DFT results

Q: What does MACE-MPA-0 (machine-learned potential) give for simple cubic Ge (Pm-3m, No. 221)?
A: The volume is 19.9 Å^3/atom.
When Ge (Fd-3m) is measured, the volume is 22.63 Å³/atom (diffraction).

Q: What does GGA-PBE give for η-AuSn$_{4}$ (Ccce, No. 68)?
A: The volume is 26.2 Å^3/atom.
Experimentally, AuSn4 (Aea2) has a volume of 24.84 Å³/atom (diffraction).

Task: estimate the r²SCAN result for C (Fd-3m).
Answer: volume 5.6 Å^3/atom
Measurements on C (Fd-3m) find a volume of 5.67 Å³/atom (323 K, diffraction).

Task: estimate the PET-MAD-S 1.6 (machine-learned potential) result for TlInS$_{2}$-II.
Answer: volume 24.3 Å^3/atom
When TlInS2 (R-3m) is measured, the volume is 23.39 Å³/atom (diffraction).

Q: What does PET-OMat-S (machine-learned potential) give for AgCuBr$_{2}$ (P3m1, No. 156)?
A: The volume is 26.8 Å^3/atom.

Task: estimate the PET-OMat-S (machine-learned potential) result for Ni$_{2}$BiAsP$_{2}$ (P2$_{1}$, No. 4).
Answer: volume 16.6 Å^3/atom

Task: estimate the PET-OMat-S (machine-learned potential) result for Si$_{3}$Ge$_{2}$C$_{3}$ (Cmm2, No. 35).
Answer: volume 13.5 Å^3/atom

Q: What does PET-OMat-S (machine-learned potential) give for LiGe$_{2}$N$_{3}$ (Cmc2$_{1}$, No. 36)?
A: The volume is 11.4 Å^3/atom.

Q: What does PET-OMat-S (machine-learned potential) give for Ag$_{2}$CO$_{3}$ (P2$_{1}$/m, No. 11)?
A: The volume is 13.5 Å^3/atom.
As measured, it has a volume of 12.57 Å³/atom (diffraction).

Task: estimate the PET-OMat-S (machine-learned potential) result for Y$_{4}$InN$_{5}$ (Immm, No. 71).
Answer: volume 14.4 Å^3/atom

Task: estimate the MACE-MPA-0 (machine-learned potential) result for AlGaO$_{3}$ (R32, No. 155).
Answer: volume 9.3 Å^3/atom

Task: estimate the GGA-PBE result for Pd2Pt2Cd8MgZn3 (Fmm2).
Answer: volume 18.1 Å^3/atom

Q: What does PET-OMat-S (machine-learned potential) give for Be$_{2}$CdZnTe$_{2}$Se$_{2}$ (Cm, No. 8)?
A: The volume is 24.4 Å^3/atom.

Q: What does GGA-PBE give for Li$_{2}$TaNbO$_{6}$ (R-3, No. 148)?
A: The volume is 10.9 Å^3/atom.

Q: What does GGA-PBEsol give for W$_{2}$C (Pbcn, No. 60)?
A: The volume is 12.3 Å^3/atom.

Q: What does r²SCAN give for Hg$_{2}$PbSnS$_{4}$ (Cmmm, No. 65)?
A: The volume is 23.0 Å^3/atom.

Q: What does MACE-MPA-0 (machine-learned potential) give for Ba₂RuSnO₆ (No. 225)?
A: The volume is 14.2 Å^3/atom.

Q: What does PET-OMAD-S+D3(BJ) (machine-learned potential) give for HfO$_{2}$ (P-3m1, No. 164)?
A: The volume is 13.1 Å^3/atom.
Measurements on HfO2 (P21/c) find a volume of 11.53 Å³/atom (diffraction).

Q: What does SevenNet-0 (machine-learned potential) give for LiInTa$_{2}$N$_{4}$ (F222, No. 22)?
A: The volume is 10.8 Å^3/atom.

Q: What does r²SCAN give for delta-NbNi$_{3}$?
A: The volume is 12.0 Å^3/atom.
Experimentally, it has a volume of 12.32 Å³/atom (diffraction).

Task: estimate the SevenNet-0 (machine-learned potential) result for YFe$_{2}$Si$_{2}$ (I4/mmm, No. 139).
Answer: volume 15.0 Å^3/atom

Task: estimate the GGA-PBE result for K3P (P63/mmc).
Answer: volume 36.2 Å^3/atom

Task: estimate the GGA-PBE result for Sc$_{2}$InN$_{3}$ (P-3m1, No. 164).
Answer: volume 12.0 Å^3/atom

Q: What does r2SCAN+D3(BJ)-ATM+SOC give for β-InSe (P63/mmc)?
A: The volume is 29.8 Å^3/atom.